DFT results

We ran LDA on the (112̄0) face of Zn₃S₂Se (P3m1) (film 5.8 angstroms in thickness) and found that its electron affinity is 3.95 eV.
When the (101̄0) face of manganese monoselenide (P6₃/mmc) (film 13.1 angstroms in thickness) is calculated with PBEsol (remark: not the ground state), the magnetic moment is 2.03 μB/atom.
We ran PBEsol on the (001) face of MoSi2-type Au₂Al (I4/mmm) (film 13.1 angstroms in thickness) and found that its work function is 4.92 eV.
We ran PET-OMat-S (machine-learned potential) on the (110) face of fcc calcium metal (film 11.7 angstroms in thickness) and found that its surface energy is 0.47 J/m2.
When a neutral Ti vacancy (site 1 of 3) in Ti₄Pt₄Ge₃Si (Amm2) (24-atom host supercell) is calculated with PBE, the calculated widest gap near the Fermi level is 0.404 eV and the calculated gap between filled and empty levels is 0.000 eV.
When the (110) face of InAlSb₂ (I4̄2d) (film 6.7 angstroms in thickness) is calculated with HSE06@PBE, the ionization potential is 5.03 eV.
When SnSi₃ (P4̄m2) is calculated with GFN1-xTB (tight binding), the volume is 24.1 Å³/atom.
We ran MACE-MPA-0 (machine-learned potential) on a sheet of Ti₂Cl₃Br₃ (R3) (thickness 1 layer) (remark: doubtful: it includes the strain energy of another functional's geometry) and found that its formation energy is -1.56 eV/atom.
We ran LDA on GeSiO4 (P-421m) and found that its calculated smallest direct gap is 3.349 eV.
We ran SevenNet-l3i5 (machine-learned potential) on Zn4TeSe2S (P-42m) and found that its shear modulus (Hill average) is 20.30 GPa, its Young's modulus (Hill average) is 54.37 GPa, its highest zone-centre vibration of the computed cell is 259.3 cm⁻¹, its energy of mixing from Zn4Se3S and Zn4Te3S in the P-43m structure is 11.63 meV/atom, its Poisson's ratio (Hill average) is 0.339 and its longitudinal speed of sound in a polycrystal is 4.093 km/s.
When the (111) face of cerium hexaboride (Pm3̄m) (film 4.7 angstroms in thickness) is calculated with PBEsol, the work function is 4.12 eV. Experiment gives it a work function of 2.71 eV (single crystal, (111) face, thermionic emission).
When a sheet of CrBr₂Cl is calculated with PW91, the formation energy is -1.09 eV/atom.
When TiTaSi₂ (R3̄m) is calculated with r2SCAN, the calculated band gap is 0.00 eV.
We ran PBEsol on the (100) surface of NaZnP (P4/nmm) (8.0 Å film) and found that its surface energy is 0.60 J/m2.
When the (112̄0) face of GaAl₃Sb₄ (R3m) (film 8.7 angstroms in thickness) is calculated with HSE06, the ionization potential is 5.19 eV.
When the (11-20) surface of Ga2Al2Sb3As (R3m) (10.8 Å film) is calculated with rev-vdW-DF2, the electron affinity is 4.15 eV.
We ran PBEsol on Y at the Zr position (site 2 of 2) in HfZr₃O₈ (I4̄2m) (dopant: Y, 16.7%) and found that its calculated widest gap near the Fermi level is 4.103 eV and its calculated gap between filled and empty levels is 0.000 eV.
We ran RPBE on Zn₅Se₄Te (R3m) and found that its calculated widest gap near the Fermi level is 0.457 eV and its calculated gap between filled and empty levels is 0.457 eV.
When a sheet of Bi3SbTe6 (Pm) (2 layers) is calculated with HSE06@PBE, the ionization potential is 5.02 eV.
We ran PBE on a sheet of Si₇C and found that its ionization potential is 4.70 eV.
We ran PBE on PtInGa (F-43m) and found that its lattice constant a is 6.269 Å, its density is 10.24 g/cm³, its mean distance to the nearest neighbour is 2.714 Å and its shortest distance between two atoms is 2.714 Å.
When N at the O position in N-phase sodium metaniobate (1 of 18 replaced) is calculated with r2SCAN+D3(BJ)-ATM, the net spin moment of the cell is 1 μB and the largest spin moment on one atom is 0.585 μB.
We ran r2SCAN on the (101̄0) face of hcp yttrium (film 18.7 angstroms in thickness) and found that its mean distance to the nearest neighbour is 3.519 Å, its distance between the film's outermost nuclei is 16.80 Å and its shortest distance between two atoms is 3.449 Å.
When Y at the La position in Mg₂LaTaO₆ (R3̄) (1 of 4 replaced) is calculated with PBEsol, the calculated widest gap near the Fermi level is 4.190 eV and the calculated gap between filled and empty levels is 4.190 eV.
We ran WC on Pd₃Pt₂NiSi₃ (Pm) and found that its density of states within about 0.4 eV of the Fermi level is 0.242 states/eV per atom.
When Hf at the Lu position in potassium lutetium sulfide (C2/m) (11.1% Hf doping, -1.5% biaxial strain in the (101̄0) plane) is calculated with LDA, the calculated widest gap near the Fermi level is 1.783 eV and the calculated gap between filled and empty levels is 0.000 eV. In the lab, KLuS2 (R-3m) shows an optical gap of 4.03 eV (at room temperature, by photoluminescence excitation, on Eu-doped single-crystalline platelets).
We ran PBE+D3(BJ) on a neutral Ga vacancy in GaAl₂PAs₂ (P3m1) (24-atom cell, μ_i = μ_i(pure element)) (remark: doubtful: it includes the strain energy of another functional's geometry) and found that its formation energy is 3.49 eV.
We ran PBEsol on SrNi₂Ge₂ (I4/mmm) and found that its formation energy is -0.55 eV/atom.
We ran PBE on the (101̄0) face of Ti₃CN₂ (P3̄m1) (film 5.2 angstroms in thickness) and found that its work function is 3.80 eV.
We ran GFN1-xTB (tight binding) on WMoSe₄ (P6̄m2) and found that its elastic constant C44 is 10.25 GPa and its Poisson's ratio (Hill average) is 0.249.
When Hf substituting for Ta in Ta (Im-3m) (1.85% Hf) is calculated with r2SCAN, the density of states within about 0.4 eV of the Fermi level is 1.282 states/eV per atom.
We ran r2SCAN on TaMoS3Se (P3m1) and found that its density of states within about 0.4 eV of the Fermi level is 0.340 states/eV per atom.